r2SCAN run on BaCu2S2 (space group I41/amd), -1% isotropic strain within the (001) plane finished: calculated band gap E_g = 1.80 eV; vs experiment: unstrained BaCu2S2 (α, Pnma): band gap 2.3 eV
TPSS run on MgPt4Sb4Y3 (space group P-43m) (remark: doubtful: it includes the strain energy of another functional's geometry) finished: mixing energy relative to MgPtSb and YPtSb in the F-43m structure = 21.71 meV atom⁻¹
PET-OMat-S (machine-learned potential) run on BGaNP (space group P3m1), -1.2% isotropic strain within the (0001) plane finished: ΔE vs. the undeformed cell = 4.254 meV atom⁻¹, mean in-plane stress (negative in compression) = -4.819 GPa
MS-B86bl run on Mn2FeAl (space group F-43m) (remark: doubtful: it includes the strain energy of another functional's geometry) finished: ΔH_f = -0.03 eV per atom
DD-PBE0 run on Sr2CdO2ClBr (space group I4mm), on the lattice of Sr2ZnO2ClBr finished: calculated E_g (direct) = 4.022 eV
PBEsol run on O6PtSrTe (space group P312) finished: bulk modulus B_0 = 104 GPa
r2SCAN run on Cu3PTe4 (space group P-43m) (remark: without LO-TO splitting) finished: highest optical phonon frequency at Γ = 257 cm-1
r2SCAN run on CsKWO2F4 (space group Cm), -1.5% biaxial strain in the (001) plane finished: static relative permittivity = 8.0
r²SCAN+D3(BJ) run on AsSbSe2Te (space group Cm) finished: average electron effective mass = 0.17 m_0
r2SCAN run on NiCuIn4 (space group I422) (remark: doubtful) finished: density of states within about 0.2 eV of the Fermi energy = 0.426 states/eV per atom
r2SCAN run on Na2LiInI4 (space group I4/mmm) finished: lowest zone-center optical phonon frequency (negative if imaginary) = -105.3 cm-1
LDA run on MoTe6V2 (space group C2/m) finished: atomic volume = 23.9 Å³/atom
optB86b-vdW run on Mg2HgI4 (space group R-3m) finished: calculated E_g (direct) = 3.260 eV
PET-MAD-S 1.6+D3(BJ) (machine-learned potential) run on AlGaSSe (space group P3m1) finished: atomic volume = 22.8 Å³/atom
SevenNet-l3i5 (machine-learned potential) run on N6Nb5Ti (space group R32) finished: bulk modulus B_0 = 292 GPa
MACE-MPA-0 (machine-learned potential) run on KRb3Pd2H4 (space group Amm2), -0.8% uniaxial strain along [010] (remark: without LO-TO splitting) finished: highest optical phonon frequency at Γ = 1687 cm-1
DSH run on BrCsO6Ti (space group P312), constrained to the CsTiO6I lattice finished: calculated band gap E_g = 4.24 eV
SG4 run on Pt6AgSb (space group Fm-3m) finished: bulk modulus B_0 = 238 GPa
r²SCAN+D3(BJ) run on C6NbSi3Ta2 (space group P3m1) finished: ΔH_f = -0.05 eV per atom
LDA run on montroydite (HgO) (space group Pnma) (remark: doubtful: it relaxed to a cell whose proportions differ from the given one's by over 8%) finished: atomic volume = 14.3 Å³/atom; vs experiment: volume 16.07 Å³/atom (diffraction)
MACE-MPA-0+D3(BJ) (machine-learned potential) run on Al4As7In4N (space group R3m), at 3 GPa (remark: without LO-TO splitting) finished: highest optical phonon frequency at Γ = 697 cm-1
r2SCAN run on Ba4BrHN2 (space group R-3m) finished: ΔH_f = -1.08 eV per atom
PBEsol run on MoN6Ti5 (space group P-62m) finished: aggregate shear-wave velocity V_S = 5.528 km s⁻¹, Debye characteristic temperature from elastic data = 860.3 K
PBEsol run on In3AlP3Sb (space group Cm) finished: bulk modulus B_0 = 62 GPa